the vanadium iron sulfide VFe₅S₈ (space group Pm) (at 5 GPa) was studied in PBEsol, where its atomic volume equals 14.0 Å³ per atom.
UO₂Br (space group Cmcm) (+1.6% uniaxial strain along [100]) was studied in vdW-DF2, where its atomic volume equals 22.7 Å³ per atom. Experimentally, unstrained UO2Br (Cmcm) has a volume of 20.63 Å³/atom (diffraction).
Within optB88-vdW, C15 ZrW₂ is found to have an atomic volume of 18.6 Å³ per atom. Experiment gives it a volume of 18.40 Å³/atom (diffraction).
zinc-blende AlP (space group F4̄3m) was studied in PBEsol, where its atomic volume equals 20.5 Å³ per atom.
Nb8Re (space group I4/mmm) (at 4 GPa) was studied in GFN1-xTB (tight binding), where its atomic volume equals 17.8 Å³ per atom.
Within HSE06, Cs8SeSTe2 (space group P2/m) is found to have an atomic volume of 53.8 Å³ per atom.
Within r2SCAN, the chromium oxide Cr₆O (space group P3̄1m) is found to have an atomic volume of 10.8 Å³ per atom.
Within SevenNet-l3i5 (machine-learned potential), Hf3TiC2O2 (space group P-3m1) is found to have an atomic volume of 12.2 Å³ per atom.
Within r2SCAN, Sc₄AsSe₃ (space group Cmmm) (-1.5% uniaxial strain along [010]) is found to have an atomic volume of 20.3 Å³ per atom.
Within PBEsol, the lanthanum copper germanide La₃Cu₂Ge₄ (space group C2/m) is found to have an atomic volume of 21.7 Å³ per atom.
Ca₅Mg₄Al intermetallic (space group P4/mmm) was studied in r2SCAN, where its atomic volume equals 30.1 Å³ per atom.
CrB-type NbB (space group Cmcm) (+2.25% biaxial strain in the (001) plane) was studied in WC, where its atomic volume equals 11.7 Å³ per atom. When unstrained NbB (Cmcm) is measured, the volume is 11.39 Å³/atom (diffraction).
Hg₄SSe₂Te (space group P4̄m2) was studied in MACE-MPA-0+D3(BJ) (machine-learned potential), where its atomic volume equals 30.1 Å³ per atom.
Within MACE-MPA-0 (machine-learned potential), the ruthenium aluminum oxide RuAlO₄ (space group P2₁/c) is found to have an atomic volume of 10.1 Å³ per atom.
the iron niobium selenide FeNb₂Se₆ (space group C2/m) was studied in r²SCAN+rVV10, where its atomic volume equals 22.0 Å³ per atom.
SrSnTeO6 (space group P312) was studied in PBEsol, where its atomic volume equals 14.6 Å³ per atom.